{"compound": "Tb₄GaSbS₉", "space_group": "Aea2, #41", "experiment": "band gap 2.44 eV (orthorhombic)", "method": "rev-vdW-DF2", "remark": "4f levels left out", "calculated VBM–CBM gap [eV]": 2.12}
{"compound": "cerussite (PbCO3)", "space_group": "Pnma", "experiment": "band gap 4.4 eV", "method": "B3LYP", "calculated VBM–CBM gap [eV]": 5.30}
{"compound": "tremolite Ca₂Mg₅Si₈O₂₂(OH)₂", "method": "HSEsol", "calculated VBM–CBM gap [eV]": 6.88}
{"compound": "hashemite (BaCrO₄)", "experiment": "band gap 2.63 eV (powder, UV-visible diffuse reflectance)", "method": "optB88-vdW", "calculated VBM–CBM gap [eV]": 2.83}
{"compound": "ZnAl₂O₄ spinel", "method": "revPBE+D3", "calculated VBM–CBM gap [eV]": 4.09}
{"compound": "1T-PtS₂", "experiment": "band gap 0.95 eV", "method": "rev-vdW-DF2", "calculated VBM–CBM gap [eV]": 0.25}
{"compound": "tetragonal BaC₂", "space_group": "I4/mmm, #139", "method": "HSEsol", "calculated VBM–CBM gap [eV]": 2.65}
{"compound": "InN", "experiment": "band gap 0.7 eV (300 K, direct)", "method": "HSEsol", "calculated VBM–CBM gap [eV]": 0.74}
{"compound": "bixbyite Y₂O₃", "system": "geometry optimized with r2SCAN", "experiment": "band gap 5.6 eV (cubic)", "method": "DD-r2SCANH with spin-orbit coupling", "calculated VBM–CBM gap [eV]": 6.81}
{"compound": "TlPbI₃", "space_group": "Cmcm, #63", "system": "based on the r²SCAN-rVV10 crystal structure", "experiment": "band gap 2.23 eV (powder, 295 K, diffuse reflectance)", "method": "G0W0 from r2SCAN", "calculated VBM–CBM gap [eV]": 3.39}
{"compound": "orthorhombic GeS2", "space_group": "Fdd2", "experiment": "GeS2 (phase not stated): band gap 3.4 eV", "method": "r2SCAN+D4", "calculated VBM–CBM gap [eV]": 2.76}
{"compound": "β-CdTeO₃", "experiment": "CdTeO3 (phase not stated): band gap 3.9 eV (direct)", "method": "r2SCAN0", "calculated VBM–CBM gap [eV]": 4.91}
{"compound": "Pb5Ge3O11", "space_group": "P3", "experiment": "band gap 3.2 eV (single crystal, approximate)", "method": "HSE06, corrected for spin-orbit coupling", "calculated VBM–CBM gap [eV]": 3.46}
{"compound": "Ba₂ZnV₂O₈", "space_group": "P2₁/c, #14", "system": "geometry optimized with r2SCAN", "method": "PBE0", "calculated VBM–CBM gap [eV]": 5.92}
{"compound": "orthorhombic perovskite SrHfO₃", "space_group": "Pnma, #62", "experiment": "SrHfO3 (Pnma): band gap 6.1 eV (film, spectroscopic ellipsometry)", "method": "BLYP", "calculated VBM–CBM gap [eV]": 4.20}
{"compound": "rock-salt SmTe", "space_group": "Fm-3m", "system": "4f electrons in the valence", "experiment": "band gap 0.63 eV", "method": "HSE06", "calculated VBM–CBM gap [eV]": 0.41}